Q: What does GFN1-xTB (tight binding) give for ramsdellite TiO2 (Pnma)?
A: The calculated maximum gap around the Fermi energy is 1.967 eV and the calculated HOMO-LUMO gap is 1.967 eV.
In the lab, TiO2 (I41/amd) shows a band gap of 3.4 eV.

Q: What does r2SCAN0 give for neutral V_Ta (site 1 of 2) in trigonal K2NaTa3O9 (No. 164) (supercell of 45 atoms)?
A: The calculated maximum gap around the Fermi energy is 2.501 eV, the net spin magnetisation per cell is 1 Bohr magnetons and the largest on-site spin moment is 0.155 Bohr magnetons.